{"compound": "wurtzite gallium phosphide", "experimental value": "GaP (F-43m): volume 20.24 Å³/atom (diffraction)", "method": "GGA-PBEsol", "volume per atom [Å³ per atom]": 20.1}
{"compound": "Zr4S3Se5", "space_group": "P3m1", "method": "DFT-LDA", "volume per atom [Å³ per atom]": 22.2}
{"compound": "BaTaPO2", "space_group": "P4/mmm", "method": "GGA-PBEsol", "volume per atom [Å³ per atom]": 16.9}
{"compound": "Ga3AlAs3Sb", "space_group": "Cm", "method": "GGA-PBEsol", "volume per atom [Å³ per atom]": 24.1}
{"compound": "SnGe7", "space_group": "Amm2", "system": "-1% uniaxial strain along [100]", "method": "GFN1-xTB (tight binding)", "volume per atom [Å³ per atom]": 25.1}
{"compound": "TiSiC2", "space_group": "R3m", "method": "PET-OMAD-S (machine-learned potential)", "volume per atom [Å³ per atom]": 11.6}
{"compound": "Cd3S2Se", "space_group": "P3m1", "system": "-0.75% biaxial strain in the (0001) plane", "method": "GGA-PBE", "volume per atom [Å³ per atom]": 26.9}
{"compound": "Ba3Sn2Te7", "space_group": "I4/mmm", "system": "at 1 GPa", "method": "MACE-MPA-0 (machine-learned potential)", "volume per atom [Å³ per atom]": 37.3}
{"compound": "BBiO4", "space_group": "I-4", "method": "PET-OMat-S (machine-learned potential)", "volume per atom [Å³ per atom]": 14.7}
{"compound": "HfSSe", "space_group": "Pm", "system": "-1% biaxial strain in the (001) plane", "method": "PBE+D3(BJ)", "volume per atom [Å³ per atom]": 22.5}
{"compound": "rubidium aluminate (RbAlO2)", "space_group": "Fd-3m", "system": "+2.4% biaxial strain in the (001) plane", "experimental value": "unstrained RbAlO2 (Fd-3m): volume 15.47 Å³/atom (diffraction)", "method": "RPBE", "volume per atom [Å³ per atom]": 17.5}
{"compound": "NbWS3Se", "space_group": "P3m1", "system": "-1.6% biaxial strain in the (0001) plane", "method": "GFN1-xTB (tight binding)", "volume per atom [Å³ per atom]": 16.6}
{"compound": "HfWO5", "space_group": "I4mm", "method": "GGA-PBEsol", "volume per atom [Å³ per atom]": 19.2}
{"compound": "Sn2GeSi3N8", "space_group": "Pm", "system": "+1.2% biaxial strain in the (001) plane", "method": "GGA-PBEsol", "volume per atom [Å³ per atom]": 12.7}
{"compound": "Eu2STe", "space_group": "P4/mmm", "system": "-1% uniaxial strain along [001]", "method": "GGA-PBE", "volume per atom [Å³ per atom]": 29.9}
{"compound": "In3GaS4", "space_group": "Cmmm", "method": "r²SCAN", "volume per atom [Å³ per atom]": 21.9}
{"compound": "Mo3Ir", "space_group": "Pmm2", "method": "GGA-PBEsol", "volume per atom [Å³ per atom]": 15.0}
{"compound": "B1 indium phosphide", "experimental value": "InP (F-43m): volume 25.03 Å³/atom (diffraction)", "method": "GGA-PBEsol", "volume per atom [Å³ per atom]": 20.3}
{"compound": "Ag7Mg", "space_group": "P-6m2", "method": "GGA-PBE", "volume per atom [Å³ per atom]": 18.0}
{"compound": "EuAu2Sn", "space_group": "Fm-3m", "system": "-2.4% biaxial strain in the (110) plane", "method": "MACE-MPA-0 (machine-learned potential)", "volume per atom [Å³ per atom]": 22.9}
{"compound": "TaNSe", "space_group": "P21/c", "system": "+0.8% uniaxial strain along [010]", "method": "GGA-PBEsol", "volume per atom [Å³ per atom]": 14.4}
{"compound": "cubic double perovskite strontium nickel molybdate", "system": "+2% biaxial strain in the (001) plane", "experimental value": "unstrained Sr2NiMoO6 (I4/m): volume 12.16 Å³/atom (diffraction)", "method": "PET-OMat-S (machine-learned potential)", "volume per atom [Å³ per atom]": 12.9}
{"compound": "Gd2O2Se", "space_group": "P-3m1", "system": "+0.75% uniaxial strain along [0001]", "experimental value": "unstrained Gd2O2Se (P-3m1): volume 17.81 Å³/atom (diffraction)", "method": "GGA-PBEsol", "volume per atom [Å³ per atom]": 17.6}
{"compound": "CuAu-ordered Ga2PAs", "space_group": "P-4m2", "method": "PBE+rVV10L", "volume per atom [Å³ per atom]": 21.9}
{"compound": "ZrSi4CGe4", "space_group": "R3m", "method": "GGA-PBE", "volume per atom [Å³ per atom]": 20.0}
{"compound": "MgSn3O4", "space_group": "P4mm", "method": "optB88-vdW", "volume per atom [Å³ per atom]": 18.5}
{"compound": "Pb2GeSn", "space_group": "P-4m2", "method": "SCAN", "volume per atom [Å³ per atom]": 34.9}
{"compound": "K4HgAs2", "space_group": "R-3m", "experimental value": "volume 37.93 Å³/atom (diffraction)", "method": "PET-MAD-S 1.6+D3(BJ) (machine-learned potential)", "volume per atom [Å³ per atom]": 37.0}
{"compound": "Zn2Cd4SeTe5", "space_group": "Pmm2", "system": "+2.4% biaxial strain in the (010) plane", "method": "GGA-PBEsol", "volume per atom [Å³ per atom]": 31.9}
{"compound": "alpha-germanium", "experimental value": "volume 22.63 Å³/atom (diffraction)", "method": "DFT-LDA", "volume per atom [Å³ per atom]": 21.9}
{"compound": "CoAl7", "space_group": "Cmmm", "method": "GGA-PBE", "volume per atom [Å³ per atom]": 15.2}
{"compound": "VNbO4", "space_group": "P-421m", "system": "-2.4% biaxial strain in the (110) plane", "method": "GGA-PBEsol", "volume per atom [Å³ per atom]": 10.3}